Simulation summary

DFT-PBE gives InBP2 (P3m1) an a-axis length of 3.653 Å and a unit cell dimension c of 6.357 Å. PET-OMat-S (machine-learned potential) predicts that CdI2-type platinum diselenide (remark: doubtful: it includes the strain energy of another functional's geometry) has a heat of formation of -0.38 eV per atom. DFT-PBE gives a Sb_Si center (next to 1 Si and 3 Sn) in SnGe5Si2 (R3m) (dopant: Sb, 12.5%) a near-Fermi-level density of states (DOS, window half-width ≈ 0.4 eV) of 0.116 states/eV per atom. DFT-PBEsol predicts that the (010) surface of NiSi (Pmmn) (8.1 Å film) has an average nearest-neighbor distance of 2.303 Å, a film thickness measured between the outermost atomic centers of 6.474 Å and a minimum atomic pair distance r_min of 2.258 Å. DFT-PBE predicts that a lutetium nickel borocarbide(100) slab (I4/mmm) (8.7-Å-thick slab) has a near-Fermi-level density of states (DOS, window half-width ≈ 0.2 eV) of 0.571 states/eV per atom. DFT-PBE gives a Sb_Zr center in barium zirconate (I4/mcm) (1 of 6 replaced) a substitutional energy of 7.10 eV. DFT-PBEsol predicts that a H_i[0] center in ferroelectric orthorhombic zirconia (24-atom simulation cell) has a maximum host-atom displacement Δr_max of 0.139 Å. PET-OMAD-S (machine-learned potential) predicts that InGaAl3B3N8 (Pm) has an elastic-constant Debye temperature T_D of 808.2 K. DFT-PBE predicts that a (001) film of Pb (about 7 Å thick) has a computed band gap of 0.00 eV. LAK predicts that a Ta_W center in WMoS4 (P-6m2) (1 of 4 replaced) (remark: doubtful: it includes the strain energy of another functional's geometry) has a substitutional energy of -0.85 eV. DFT (LDA) gives a (001) film of AlN (about 10 Å thick, with In for the outermost Al) a valence band maximum below the vacuum level of 2.32 eV. DFT-PBEsol predicts that a 2D form of Ge2SSe (Pmc21) (3-layer-thick film) has an electron band mass of 0.39 m₀. DFT-PBE predicts that SnSiO4 (P2) has an a-axis length of 5.853 Å, a lattice parameter b of 5.143 Å, a unit cell dimension c of 9.483 Å, a ρ of 3.679 g/cm^3, an average nearest-neighbor distance of 1.724 Å and a β angle of the conventional unit cell of 91.57 °. DFT-PBEsol gives Ga2AlPAs2 (P3m1) an a-axis length of 3.957 Å, a unit cell dimension c of 9.690 Å, a ρ of 4.389 g/cm^3, an average nearest-neighbor distance of 2.406 Å and a minimum atomic pair distance r_min of 2.366 Å. In the lab, undoped BN (P-6m2) shows an optical gap of 6.04 eV (deep-UV cryogenic micro-photoluminescence of the exciton). HSE06@PBE gives C substituting for N (site 2 of 2) in BN (P-6m2) (1 in 18) a computed maximum gap around the Fermi energy of 3.009 eV, a computed gap between the highest occupied and lowest unoccupied levels of 1.691 eV, a net spin magnetic moment per cell of 1 μB and a maximum local spin moment of 0.181 μB. DFT-PBE predicts that an In_Ag[0] center in chalcopyrite silver indium selenide (I-42d) (32-atom cell, μ_i = μ_i(pure element)) (remark: doubtful: it includes the strain energy of another functional's geometry) has a formation enthalpy of 0.84 eV.